* PbSnSSe (#160): GGA-PBE lattice constant a 4.265 Å, unit-cell parameter c 20.99 Å
* MoTe2, Se substituting for Te in a sheet, 1 in 24: GGA-PBEsol energy of substitution -0.61 eV
* VNiSi (#216), (110) surface, 7.8 Å slab: GGA-PBE electron affinity 4.77 eV
* lanthanum lutetium oxide (#156), (11-20) surface, 7.5 Å slab: GGA-PBE ionisation energy 4.17 eV
* indium(III) antimonide (#156), lead-on-indium substitution (Pb_In), substituted fraction x = 1/18: GGA-PBEsol (remark: doubtful) energy of substitution 0.76 eV
* fcc titanium: PET-OMat-S (machine-learned potential) V/N 17.2 Å³/atom [measured: Ti (P63/mmc): volume = 17.66 Å³/atom (diffraction)]
* TaV4Mo (#216), niobium-on-vanadium substitution (Nb_V), substituted fraction x = 1/16: GGA-PBE (remark: doubtful: the average over energy may be far from the value at the Fermi level itself, and can even change the other way) electronic DOS in a window of about ±0.4 eV centered on the Fermi energy 0.688 states/eV per atom
* ordered HgS0.5Te0.5 (#156), cadmium-on-mercury substitution (Cd_Hg) (next to 1 S and 3 Te), substituted fraction x = 1/18: PET-OMat-S (machine-learned potential) energy of substitution -0.69 eV